As measured, ZnCN2 (I-42d) has a volume of 13.16 Å³/atom (293 K, diffraction). With r2SCAN+D4, we obtain for ZnCN2 (space group I-42d) a cell volume per atom of 12.9 Å³/atom.

In experiments on InBi (P4/nmm), the volume is 29.88 Å³/atom (diffraction). Calculations on InBi (space group P4/nmm) with vdW-DF3-opt2 yield a cell volume per atom of 30.3 Å³/atom.